Calculations on Ag₂Al₂SSe₃ (space group C2) (+3.6% uniaxial strain parallel to [100]) with r²SCAN yield a total (electronic + ionic) dielectric constant of 8.
Calculations on Ni2Co3Pd (space group P-6m2) (-0.5% biaxial strain in the (11-20) plane) with PET-OMat-S (machine-learned potential) (remark: without LO-TO splitting) yield a highest optical phonon frequency at Γ of 288 cm-1.
With GGA-PBEsol, we obtain for cadmium zinc tungsten oxide (CdZn₃W₄O₁₆) (space group P2) (ε_biax = -1% in the (100) plane) a strain energy per atom of 1.520 meV per atom and a mean in-plane stress (negative in compression) of -2.179 GPa.
Calculations on CdI2-type SiS₂ with HSE06+D3 yield a volume of 18 Å3/atom. In experiments on SiS2 (I-42d), the volume is 21.34 Å³/atom (diffraction).